Calculations on orthorhombic Au2CdGeS4 (Pmn21) with PET-MAD-S 1.6 (machine-learned potential) yield a bulk modulus B_0 of 26 GPa.
With PET-OMAD-S (machine-learned potential), we obtain for CsAgC2 (P42/mmc) a single-crystal elastic constant C44 of 1.43 GPa and a Hill-averaged Poisson ratio of 0.328.
Calculations on CO2 (P42/mnm) (at 0.5 GPa) with r2SCAN+D3(BJ) yield an effective mass of electrons of 0.71 m_0.
Calculations on orthorhombic TlVF8 (Amm2) (+2% strain along [001], no Poisson relaxation) with BEEF-vdW yield an effective mass of electrons of 0.57 m_0.
With MACE-MPA-0+D3(BJ) (machine-learned potential), we obtain for monoclinic RbSc5Te8 (C2/m) (+2% strain along [100], no Poisson relaxation) an energy relative to the unstrained structure of 2.048 meV/atom and a uniaxial stress (tension positive) of 1.058 GPa.
Calculations on triclinic SnC2N2Se2 (P-1) with HSE06 hybrid DFT (remark: doubtful: it includes the strain energy of another functional's geometry) yield a formation energy of 0.3 eV atom⁻¹.
Calculations on tetragonal YCu2AlCd (I4mm) (at 5 GPa) with r2SCAN meta-GGA yield a lattice constant a of 4.283 Å, a length of lattice vector c of 9.692 Å, a volumetric mass density of 6.640 g/cc, an average nearest-neighbour interatomic distance of 2.536 Å and an avg. NN distance at the Cd site (5 neighbors) of 2.532 Å.
Calculations on TaTiNbMo3 (Cm) with r2SCAN meta-GGA yield a volumetric mass density of 10.23 g/cc and an average nearest-neighbour interatomic distance of 2.725 Å.
Calculations on rhombohedral NiAg2Mn2O6 (R3) (at 6 GPa) with r2SCAN+rVV10 yield a largest local spin magnetic moment μ_spin of 2.806 μB.
Calculations on monoclinic Pd3Ge4 (C2/m) with MACE-MPA-0 (machine-learned potential) yield a lowest Γ-point phonon frequency excluding acoustic modes (imaginary reported as negative) of 64.52 1/cm.
Calculations on rhombohedral Mg3Y2O6 (R3m) with GW (G0W0 from HSE06) yield a calculated bandgap energy of 4.4 eV.
With MACE-MPA-0 (machine-learned potential), we obtain for orthorhombic LaZn4 (Cmcm) ([001]–[100] shear strain: +3.6%) an energy relative to the unstrained structure of 3.113 meV/atom and a shear stress τ of 1.373 GPa.
With r2SCAN meta-GGA, we obtain for orthorhombic Co2N (Pnnm) a calculated bandgap energy of 0.0 eV.
With revTPSS, we obtain for trigonal Fe3Co2Pt (P-3m1) (remark: doubtful: it includes the strain energy of another functional's geometry) a formation energy of 0.0 eV atom⁻¹.
With r2SCAN+D3(BJ), we obtain for NS2 (Im-3) a volumetric mass density of 2.108 g/cc, a lattice constant a of 9.039 Å and a mean distance between the S site and its first-shell neighbors of 1.540 Å. Experimentally, NS2 (phase not stated) has a density of 2.21 g/cm³.
With r2SCAN meta-GGA, we obtain for cubic IrTi7 (Fm-3m) a volume of 17 Å3/atom.
With GFN1-xTB (tight binding), we obtain for hexagonal Mo3VS8 (P63/mmc) (remark: doubtful: it relaxed to a cell whose proportions differ from the given one's by over 8%) a density of states N(E) averaged over approximately E_F ± 0.4 eV of 0.680 states/eV per atom and an energy per atom referenced to the Pmm2 atomic arrangement of 30.24 meV/atom.
Calculations on Cd2Mn2SeTe3 (P3m1) with DFT-LDA yield a largest local spin magnetic moment μ_spin of 4.256 μB.
With rev-vdW-DF2, we obtain for monoclinic Ti2VS3Se3 (Cm) a net spin moment of 0.1 μB per atom.
Calculations on rhombohedral SiGe (R3m) with rMS-RPBEl yield a volume of 22 Å3/atom.
With PET-OMat-S (machine-learned potential), we obtain for monoclinic ZnCdHg4S2Se4 (Cm) a formation energy of -0.3 eV atom⁻¹.
Calculations on hexagonal Nb3VTe8 (P-6m2) with rVV10 yield a formation energy of -0.3 eV atom⁻¹.
With r2SCAN meta-GGA, we obtain for tetragonal Pd5Mn2Sb (I4/mmm) a density of states N(E) averaged over approximately E_F ± 0.2 eV of 0.363 states/eV per atom and a largest local spin magnetic moment μ_spin of 4.179 μB.
With PBEsol+DMFT, we obtain for SrRuFeO6 (P-31c) a max. long-lived d moment (PM state) of 2.893 μB and a max. instantaneous d moment of 3.138 μB.
Calculations on VPtS4 (P-3m1) with r2SCAN+rVV10 yield a largest local spin magnetic moment μ_spin of 1.297 μB.
With DFT-LDA, we obtain for perovskite KTaO3 ((110) plane strained biaxially by +1%) (remark: doubtful) a directional harmonic mean hole mass ⟨1/m_h*⟩⁻¹ of 1.415 m_0.
With RPA@r2SCAN, we obtain for A15 Mo3Ir a formation energy of -0.1 eV atom⁻¹.
Calculations on orthorhombic TaW2 (Cmmm) with GGA-PBEsol yield a formation energy of -0.1 eV atom⁻¹.
Calculations on monoclinic CoIn2Si2 (C2/m) with MACE-MPA-0 (machine-learned potential) (remark: without LO-TO splitting) yield a highest-frequency Γ mode without LO–TO splitting of 319 1/cm.
With GGA-PBEsol, we obtain for cubic Ca2Ta2O7 (Fd-3m) (+0.8% [111] uniaxial strain) a volume of 13 Å3/atom. When unstrained Ca2Ta2O7 (Fd-3m) is measured, the volume is 12.67 Å³/atom (diffraction).
With PET-MAD-S 1.6 (machine-learned potential), we obtain for monoclinic LiGe2P3 (Cc) a polycrystalline shear modulus in the Voigt-Reuss-Hill approximation of 29.85 GPa, a modulus of elasticity (Hill average) of 75.98 GPa, a Hill-averaged Poisson ratio of 0.273, an aggregate compressional wave velocity V_P of 5.358 km/s, a S-wave velocity of the polycrystalline material of 2.994 km/s and a Debye temperature from elastic constants of 363.3 K.
Calculations on orthorhombic Na2FeH4 (Fmmm) (120° magnetic spiral) with GGA-PBEsol yield a volume of 9 Å3/atom.